DFT results

compound  space group  system  theory  remark  result  experiment
K2CrO4 (potassium chromate)  #62  -  DFT (PBEsol)  the highest of several in any direction  LO phonon frequency at Γ 977 cm^-1  -
Cs2Sb  #62  structure from r2SCAN with the rVV10 vdW correction  TASK  -  computed smallest direct band-gap energy Eg,dir 1.65 eV  -
Nd10OSe14  #142  -  optB88-vdW  -  V/N 25.8 Å3/atom  volume 25.10 Å³/atom (293 K, diffraction)
Cu6La4MnS10  #2  -  MS2  -  computed smallest direct band-gap energy Eg,dir 1.63 eV  -
NbI5 (niobium pentaiodide)  #2  -  r2SCAN0  -  computed band gap 2.39 eV  NbI5 (phase not stated): band gap 1.0 eV
rhodochrosite (MnCO3)  R-3c  -  PBE+D3  D3 may have made this false  bulk modulus 105 GPa  bulk modulus 108 GPa (compression equation of state)
B12H10O24Zn  #14  structure from r2SCAN with the rVV10 vdW correction  GLLB-SC  -  computed band gap 9.72 eV  -
Fe2P (diiron phosphide)  #189  -  vdW-DF3-opt2  -  a 5.693 angstrom; c-axis length 3.452 angstrom  a = 5.864, c = 3.46 Å (C22 type, X-ray diffraction)
c-zirconium(IV) nitride  -  -  BLYP  -  a 6.916 angstrom  a = 6.74 Å (cubic (c-Zr3N4))
KTaO3  Pm-3m  -  rev-vdW-DF2  -  bulk modulus 198 GPa  bulk modulus 235 GPa (cubic perovskite, adiabatic)
Cs2CuNbSe4  #70  -  vdW-DF2  -  V/N 36.8 Å3/atom  volume 33.39 Å³/atom (293 K, diffraction)
niobium tin carbide MAX phase  #194  -  RPBE  -  rigidity modulus μ of the isotropic aggregate 77.7 GPa; effective isotropic Young modulus Y 199 GPa; Poisson coefficient ν in the isotropic approximation 0.283; second-order elastic constant C11 247 GPa; second-order elastic constant C12 92.4 GPa; second-order elastic constant C13 115 GPa  Young's modulus 216 GPa (211 MAX phase)
rocksalt thorium mononitride  #225  -  r2SCAN+D4  -  V/N 17.1 Å3/atom  volume 17.01 Å³/atom (diffraction)
AlSb (aluminum antimonide)  -  structure from r2SCAN with the rVV10 vdW correction  r2SCAN+rVV10 with independent particles and HSE06's gap, where absorption reaches 1 per μm  by direct transitions alone, 0.61 eV above the indirect gap  computed Eg (optical) 2.37 eV  band gap 1.6 eV (300 K)
KV2O4(IO3)3  Ima2  -  HSE06, corrected for spin-orbit coupling  -  computed smallest direct band-gap energy Eg,dir 2.93 eV  -
Na2Ti3O7 (sodium trititanate)  #11  -  DFT (PBEsol)  -  ΔEf -2.84 eV/atom  formation enthalpy -3489.5 kJ/mol (298 K)